| crystal | symmetry | system | functional | remark | result | expt. |
|---|---|---|---|---|---|---|
| NaInSnF6 | P312 | - | PBEsol | without LO-TO splitting | highest optical phonon frequency at Γ 518 1/cm | - |
| YAgTe2 | P2/m | - | PBEsol | - | minimum optical phonon frequency ω_min at the Γ point (imaginary modes negative) 33.61 1/cm | - |
| BaCaSn3O8 | Cm | - | rigid-ion Morse (force field) | - | bulk modulus K 95 GPa | - |
| MgNi2Ga | P4/mmm | lattice parameters set to MgPd2Ga values | vdW-DF-cx | - | net spin moment 0.00 μ_B/atom | - |
| Ag5Sn | C2 | - | r2SCAN | - | minimum optical phonon frequency ω_min at the Γ point (imaginary modes negative) 63.97 1/cm | - |
| LiSb3O4Cl2 | Amm2 | +3% biaxial strain in the (100) plane, other dimensions held | PBE0 | - | calculated minimum direct band gap 4.079 eV; E(ε) − E(0) 11.02 meV atom⁻¹; average of the two in-plane principal stresses (tension taken as positive) 3.227 GPa | - |
| Zr3NbGa2C2 | P3m1 | lattice parameters set to Zr3NbAl2C2 values | WC | - | calculated band gap 0.00 eV | - |
| Ta2Ti2C3 | R3m | - | optPBE-vdW | - | density of states within about 0.2 eV of the Fermi energy 0.478 states/eV per atom | - |
| Cs2TeN2 | R-3m | - | AM05 | without LO-TO splitting | highest optical phonon frequency at Γ 2117 1/cm | - |
| ordered Sn0.4Ge0.6S0.4Se0.6 | R3m | - | LDA | doubtful: it relaxed to a cell whose proportions differ from the given one's by over 8% | calculated minimum direct band gap 0.270 eV | - |
| ScGaO3 | R-3c | - | WC | - | volume per atom 10.5 Å3/atom | - |
| CuHg2GaSe3S | P1 | - | HSE06 | doubtful: it includes the strain energy of another functional's geometry | E_form -0.46 eV atom⁻¹ | - |
| LaLuCo2Si2 | Imma | under uniaxial strain of +1.2% in the [100] direction | r2SCAN | - | minimum optical phonon frequency ω_min at the Γ point (imaginary modes negative) 91.52 1/cm | - |
| magnesium sulfide | P4_2/mnm | - | r2SCAN | - | volume per atom 23.5 Å3/atom | MgS (Fm-3m): volume = 17.61 Å³/atom (diffraction) |
| Ti2V2NiZn | I-4m2 | - | r2SCAN+rVV10 | doubtful: the cell and its end members may not have kept one structure | energy of mixing ΔE_mix (reference states: Ti4NiZn and V4NiZn, both in space group P4/mmm) 89.46 meV atom⁻¹ | - |
| ordered Ga0.75Al0.25P0.75As0.25 | Pmm2 | - | PET-OMat-S (machine-learned potential) | - | volume per atom 21.5 Å3/atom | - |
| CdLa3O | Pm-3m | under uniaxial strain of +2% in the [110] direction | HSE12s | doubtful | density of states within about 0.2 eV of the Fermi energy 0.574 states/eV per atom | - |
| CaMg2La | Fm-3m | - | PBEsol | - | density of states within about 0.2 eV of the Fermi energy 0.994 states/eV per atom; average Fermi velocity 3.300 10⁵ m/s; orientationally averaged unscreened plasma frequency 3.596 eV; direction-averaged ρλ 14.12 10⁻¹⁶ Ω m² | - |
| Cd7S2Se2Te3 | R3m | - | HISS+SOC | - | calculated band gap 0.83 eV | - |
| Rb2K3AgO2Te | Pmm2 | - | r2SCAN | doubtful | hole eff. mass (directional harmonic avg.) 2.093 mₑ | - |
| barium zincate | P3_121 | under uniaxial strain of -1.2% in the [0001] direction | r2SCAN | - | E(ε) − E(0) 0.697 meV atom⁻¹; uniaxial stress σ (positive in tension) -1.111 GPa | - |
| AlB2N3 | P3m1 | - | r2SCAN | doubtful: two programs disagree under PBEsol | κ_ph ∥ c at 300 K 86.33 W/m-K | - |
| Fr2PI4Br | I4mm | - | PET-MAD-S 1.6 (machine-learned potential) | - | bulk modulus K 11 GPa | - |
| α-silver gallium oxide | - | - | HSE06 | - | a-axis lattice constant 2.997 angstrom; unit-cell parameter c 18.56 angstrom; density ρ 7.230 g/cm^3; ⟨d_NN⟩ 2.022 angstrom; d_min(Ga–first shell) 1.997 angstrom; longest Ga bond length in the first coordination shell 1.997 angstrom | a = 2.989, c = 18.534 Å (3-layer polytype, powder) |
| Ta3C2P | P63/mmc | - | PBEsol | - | phonon-limited basal-plane resistivity at 300 K 64.00 micro-ohm cm; phonon-limited resistivity along the c axis at 300 K 29.37 micro-ohm cm; λ 0.721; mean free path of electrons at 300 K 3.415 nm | - |
| titanium diselenide | P6_3mc | (0001) in-plane biaxial strain of -0.8% | HSE06+D3(BJ) | - | calculated band gap 0.00 eV | unstrained TiSe2 (1T, normal state (1x1x1), P-3m1): band gap = 0.08 eV (300 K, ARPES) |
| CsAuS3 | C2/c | - | r2SCAN | - | minimum optical phonon frequency ω_min at the Γ point (imaginary modes negative) 19.87 1/cm | - |
| ordered GeI0.75Br1.25 | Cm | - | LDA | - | volume per atom 29.8 Å3/atom | - |
| PbAt2 | P63mc | +2.4% uniaxial strain along [11-20] | mTASK | - | calculated minimum direct band gap 2.956 eV | - |
| BaMgAsBr | P4/nmm | (110) in-plane biaxial strain of +1% | PBEsol | - | E(ε) − E(0) 1.246 meV atom⁻¹; average of the two in-plane principal stresses (tension taken as positive) 0.692 GPa | - |
| Ag4Al | Cmmm | - | HSE06 | - | bulk modulus K 76 GPa | - |
| Rb2Pb2S3 | C2/m | - | LDA | - | CBM effective mass 0.84 mₑ | - |